Simulation summary

In the lab, bulk MgSiAs2 (I-42d) shows an optical gap of 1.83 eV (at an unstated temperature). A (11-20)-oriented surface of trigonal MgSiAs2 (#156) (8.0 Å film) was studied in PBEsol, where its theoretical lowest direct bandgap equals 0.754 eV.